tetragonal copper manganese arsenide (P4/nmm, tetragonal); r2SCAN; largest sphere-integrated spin magnetic moment 3.97 Bohr magnetons; vs lab value: MnCuAs (tetragonal Cu2Sb type, P4/nmm): ordered moment 3.6 μB (film, for Mn, 300 K, neutron diffraction)